Computed values

Q: What does PBE+D3(BJ) give for ordered MoS₁.₅Se₀.₅ (C2/m, #12) ((100) in-plane biaxial strain of +0.8%)?
A: The largest S–ligand distance in the first coordination shell is 2.410 angstrom and the lattice strain Δd/d_0 of the (100) planes is -0.291 %.

Q: What does LDA give for MnFeGe₂ (P6/mmm, #191) ((0001)-plane biaxial strain: +1%, cell clamped out of plane)?
A: The net magnetic moment μ is 0.7 Bohr magnetons per atom.

Task: estimate the LDA result for B2 NiAl (Pm-3m) (on the lattice of RuAl).
Answer: electronic DOS in a window of about ±0.2 eV centered on the Fermi energy 0.444 states/eV per atom, G_H 53.64 GPa, isotropic Young's modulus in the Voigt–Reuss–Hill (VRH) scheme 136.6 GPa, elastic stiffness constant C11 137.2 GPa, elastic stiffness constant C12 81.95 GPa and elastic stiffness constant C44 83.48 GPa
Measurements on unstrained NiAl (Pm-3m) find a shear modulus of 71.5 GPa (polycrystal, 295 K). Measurements on unstrained NiAl (B2, Pm-3m) find a Young's modulus of 206 GPa, a C12 of 143 GPa (single crystal, 298 K) and a C44 of 112 GPa (single crystal, 298 K). Measurements on unstrained NiAl (Pm-3m) find a C11 of 199 GPa.

Q: What does LDA give for NiSnBr₆ (R3, #146)?
A: The highest spin magnetic moment among all atomic sites is 1.335 Bohr magnetons.

Q: What does HSE06 give for Hf₃Si₃N₈ (Imm2, #44) (in the Ge₃Si₃N₈ lattice)?
A: The theoretical minimum direct band gap is 2.474 eV.

Q: What does LDA give for ordered Al₀.₇₅In₀.₂₅N (I4/mmm, #139) (uniaxial [001] strain of +2.4%, laterally clamped) (remark: doubtful)?
A: The directionally averaged hole effective mass (harmonic mean) is 0.457 m₀.

Task: estimate the PBE+D3 result for Mg₂GeSiO₆ (R3, #146) (R3 chemical order, 12% hetero-pairs) (remark: doubtful: it includes the strain energy of another functional's geometry).
Answer: energy relative to the R3 ordering with 25% unlike pairs 126.3 meV atom⁻¹

Q: What does r2SCAN give for rock-salt hafnium mononitride?
A: The elastic stiffness constant C44 is 126.8 GPa, the Poisson's ratio ν_H in the Hill approximation is 0.258, the longitudinal sound velocity v_l (polycrystalline) is 6.093 km/s, the v_t (polycrystal) is 3.479 km/s and the Debye temperature from elastic constants is 510.4 K.
As measured, HfN (Fm-3m) has a C44 of 150 GPa (rock salt), a Poisson's ratio of 0.25 (cubic) and a Debye temperature of 421 K (B1, calorimetric, computed per mole of metal atoms, not per mole of all atoms, low-temperature specific heat).